First-principles data

* CaAsS3 [R-3, no. 148]: r2SCAN+D3(BJ) atomic volume 24.7 Å^3/atom
* ZnAl2GeO6 [P4/mmm, no. 123]: r²SCAN atomic volume 10.3 Å^3/atom
* NbWMoSe6 [Cm], at 1 GPa: GFN1-xTB (tight binding) atomic volume 18.1 Å^3/atom
* AgCu6In [P-6m2, no. 187]: r²SCAN D_calc 9.339 g/cm^3, average nearest-neighbor distance 2.582 Å, cell length a 5.366 Å, c lattice constant 4.306 Å, average distance from the Ag site to its 12 nearest neighbors 2.689 Å
* Y2FeCoGe4 [C2], +2.25% biaxial strain in the (001) plane: HISS calculated Eg 0.00 eV
* Sc6Ni2Ru3 [Immm]: r²SCAN D_calc 6.030 g/cm^3, average nearest-neighbor distance 2.715 Å, cell length a 4.509 Å, lattice parameter b 6.249 Å, c lattice constant 13.49 Å, average distance from the Ni site to its 8 nearest neighbors 2.750 Å
* LaNiO6I [P312]: mBEEF formation energy per atom -1.77 eV/atom
* KBe2BO3F2 [R32, no. 155]: SCAN calculated smallest direct gap 6.907 eV [measured: optical gap = 8.43 eV (UV absorption edge)]
* Nb2Se [P4/nmm, no. 129], +1% equibiaxial strain in (001): GFN1-xTB (tight binding) (remark: doubtful: it relaxed to a cell whose proportions differ from the given one's by over 8%) atomic volume 17.6 Å^3/atom [measured: unstrained Nb2Se (C2/m): volume = 18.51 Å³/atom (diffraction)]
* Pt3AgCu4 [Pmm2, no. 25], uniaxial strain ∥ [010]: -3%: optB88-vdW N(E) within ~0.2 eV of EF 0.467 states/eV per atom
* ordered Cs2Mg0.5Cd0.5Si [C2/m, no. 12]: PET-MAD-S 1.6+D3(BJ) (machine-learned potential) wavenumber of the lowest-lying optical phonon at the Brillouin zone centre (negative if imaginary) 45.03 cm^-1
* InB4PSb4 [I-4]: evGW0@r2SCAN calculated smallest direct gap 1.644 eV
* V2TaC2 [C2/c, no. 15]: HSE bulk elastic modulus 247 GPa
* PdNiInSn [P4mm, no. 99]: r²SCAN atomic volume 17.7 Å^3/atom
* Mg2Y3Al [P-3m1], on the lattice of Mg2Y3In: WC N(E) within ~0.2 eV of EF 0.979 states/eV per atom
* ordered Ag2Cd0.5Hg0.5Br4 [Amm2, no. 38]: DFT-LDA formation energy per atom -0.63 eV/atom